Simulation summary

(101) Co2 Pt3 Rh1 surface (P4/mmm, tetragonal), 10.6 Å thick
functional: GGA-PBE
net spin moment: 0.92 μ_B/atom

Te2 W1, freestanding sheet
functional: GGA-PBEsol
ionization potential: 4.75 eV

MnSb (P63/mmc), (10-10) surface, 10.3 Å film
functional: GGA-PBEsol
surface energy per unit area: 1.03 J m⁻²

(001) N5 Ta4 surface (I4/m, tetragonal), 6.4 Å thick
functional: GGA-PBE
surface energy per unit area: 1.38 J m⁻²

Bi2 Ge1 O7 Sn1 (Imma, orthorhombic)
functional: SevenNet-l3i5+D3(BJ) (machine-learned potential)
ΔEf: -1.56 eV per atom

(110) Co1 Mn1 surface (Pm-3m, cubic), 9.9 Å thick
functional: GGA-PBEsol
net spin moment: 2.00 μ_B/atom

Al1 As1 Ga3 P3 (R3m, rhombohedral)
functional: GGA-PBEsol
calculated largest gap near EF: 1.189 eV
calculated highest occupied to lowest unoccupied eigenvalue gap: 1.189 eV

O4 Si1 Sn1 (C2, monoclinic)
functional: MACE-MPA-0 (machine-learned potential)
average volume per atom: 18.6 Å^3/atom

F1 K1 (Fm-3m, cubic)
functional: GGA-PBEsol
calculated energy gap: 6.18 eV
observed: band gap = 11.0 eV (NaCl structure, approximate value)

Ge1 Pd2 Sn1 (Pmn2_1, orthorhombic)
functional: GGA-PBEsol
density of states within about 0.2 eV of the Fermi energy: 0.235 states/eV per atom

C1 Sn1 (R3m, rhombohedral), boron-for-carbon substitution (site 2 of 5), 5% B doping
functional: GGA-PBE
remark: doubtful
calculated largest gap near EF: 0.410 eV

MoSSe, sheet
functional: GGA-PBE
remark: doubtful
ionization potential: 5.27 eV

1T-TaSe2, freestanding sheet, thickness 1 layer
functional: r²SCAN
WF: 4.73 eV
observed: TaSe2 (P63/mmc): work function = 5.5 eV (film, 4 layers, in-situ ultraviolet photoemission)

(010) Ge1 Pd1 Pt1 Si1 surface (Pmc2_1, orthorhombic), 12.2 Å thick
functional: GGA-PBEsol
density of states within about 0.2 eV of the Fermi energy: 0.384 states/eV per atom

O5 S3 W4, freestanding sheet
functional: GGA-PBEsol
unit cell dimension a: 5.857 Å
b-axis length: 10.06 Å
thickness between the outermost atoms: 3.381 Å

(110) Co1 Cu1 Fe2 surface (Pmmm, orthorhombic), 8.3 Å thick
functional: revPBE
WF: 4.65 eV

β-InSe, freestanding sheet, thickness 1 layer
functional: revTPSS
ionization potential: 6.10 eV

(010) As1 P1 Ta2 surface (Imm2, orthorhombic), 5.1 Å thick
functional: GGA-PBE
density of states within about 0.2 eV of the Fermi energy: 0.832 states/eV per atom

TiAsCl (P3m1)
functional: PBE+D3(BJ)
calculated minimum direct band gap: 0.878 eV

(010) C1 N4 Nb3 Ti2 surface (Immm, orthorhombic), 6.5 Å thick
functional: GGA-PBE
WF: 3.09 eV

monoclinic HfO2 (P21/c), (001) surface, 5.2 Å film
functional: GGA-PBEsol
E_vac − E_CBM: 2.80 eV
observed: HfO2 (phase not stated): electron affinity = 2.5 eV

Ge2Al2Se5 (P-3m1), sheet, 2 layers
functional: rVV10
remark: doubtful: the gap is so narrow that the bands may be crossed or inverted
calculated minimum direct band gap: 0.787 eV

zinc-blende CdS (F-43m), (110) surface, 4.2 Å film
functional: PW91
remark: doubtful: it includes the strain energy of another functional's geometry
surface energy per unit area: 0.29 J m⁻²

As1 Cr1 P1 (C2/m, monoclinic), neutral phosphorus on the arsenic site, simulation box of 36 atoms
functional: rVV10
density of states within about 0.4 eV of the Fermi energy: 0.370 states/eV per atom